* Sr₂CdGaBi₄ (I4̄m2, tetragonal): PET-OMAD-S (machine-learned potential) bulk modulus 36 GPa
* half-Heusler LaPtBi (F4̄3m, cubic): MACE-MPA-0 (machine-learned potential) volume 27.9 Å³/atom
* Pb₂SnTiO₆ (P4mm, tetragonal): MACE-MPA-0+D3(BJ) (machine-learned potential) (remark: without LO-TO splitting) ω_max(Γ) 714 cm^-1
* perovskite-type RbNbO₃ (Amm2, orthorhombic): GW (G0W0@PBE) theoretical Eg (direct) 4.362 eV
* LuNi5 (P6/mmm): DFT-PBE magnetization M 0.27 μB per atom
* Cr₃AlN (Pm3̄m, cubic): MACE-MPA-0 (machine-learned potential) polycrystalline longitudinal elastic wave velocity vl 7.337 km/s, polycrystalline transverse sound velocity 3.502 km/s, ΘD (elastic) 523.0 K
* CaFCl (P4/nmm, tetragonal), -0.75% biaxial strain parallel to (001): optB88-vdW volume 17.2 Å³/atom [experiment: unstrained CaFCl (P4/nmm): volume 17.23 Å³/atom (diffraction)]
* ordered Hf₀.₅Zr₀.₅O₂ (Cmmm, orthorhombic): SevenNet-l3i5 (machine-learned potential) volume 13.0 Å³/atom
* fluorite-type SiO₂: RPBE theoretical energy band gap 2.04 eV [experiment: SiO2 (phase not stated): band gap 9.0 eV (indirect)]
* RhCo₄Ni (P3m1, trigonal), uniaxially strained by +2.25% along [11̄00], zero transverse strain: BLYP theoretical energy band gap 0.00 eV
* Hf₃NbO₈ (Pmm2, orthorhombic): DFT-PBE volume 11.1 Å³/atom
* KNO3 phase IV (Pnma), +1% biaxial strain in the (001) plane: PET-OMAD-S (machine-learned potential) volume 15.9 Å³/atom [experiment: unstrained KNO3 (Pnma): volume 15.96 Å³/atom (298 K, diffraction)]
* Hf₃Zr₃RuN₇ (I4mm, tetragonal): DFT-PBE density 10.23 g/cm^3, mean nearest-neighbor separation 2.216 angstrom, a 3.216 angstrom, lattice constant c 31.64 angstrom, average distance from the Ru site to its 6 nearest neighbors 2.258 angstrom
* Rb₂MnV₂O₇ (P4̄2₁m, tetragonal): PBE+U magnetization M 0.42 μB per atom
* Mn₃Co₂NiPb₆ (Cmmm, orthorhombic): MACE-MPA-0 (machine-learned potential) heat of formation 0.30 eV/atom
* LaScSi₂O₇ (C2, monoclinic), external pressure of 8 GPa: DFT-PBE CBM effective mass 2.34 m_e
* Cr2SiO4 (Fddd): DFT-PBE highest spin magnetic moment among all atomic sites 2.678 μB
* SnSi4Ge5 (R3m), -1% biaxial strain in the (10-10) plane: PET-OMat-S (machine-learned potential) elastic strain energy 2.160 meV/atom, avg. in-plane stress (+ = tension) -1.501 GPa
* TiNb₂N₃ (C2/m, monoclinic): r2SCAN+D3(BJ) (remark: doubtful: it includes the strain energy of another functional's geometry) heat of formation -1.48 eV/atom
* FeSi-type RuSi (P2₁3, cubic): DFT-PBE lowest Γ-point phonon frequency excluding acoustic modes (imaginary reported as negative) 160.1 cm^-1
* CaPbNb₂O₆ (P4/mmm, tetragonal): MACE-MPA-0 (machine-learned potential) elastic constant C44 28.49 GPa, polycrystalline Poisson's ratio ν (Hill average) 0.365, polycrystalline longitudinal elastic wave velocity vl 6.056 km/s, polycrystalline transverse sound velocity 2.789 km/s, ΘD (elastic) 393.1 K
* MgAl₂S₂Se₂ (I4₁md, tetragonal): DFT-PBEsol heat of formation -1.08 eV/atom
* CdSnO₂ (P4/nmm, tetragonal): rev-vdW-DF2 a 4.053 angstrom, density 6.641 g/cm^3, mean nearest-neighbor separation 2.241 angstrom
* SrCa2F6 (I4/mmm): PBE0 theoretical energy band gap 9.70 eV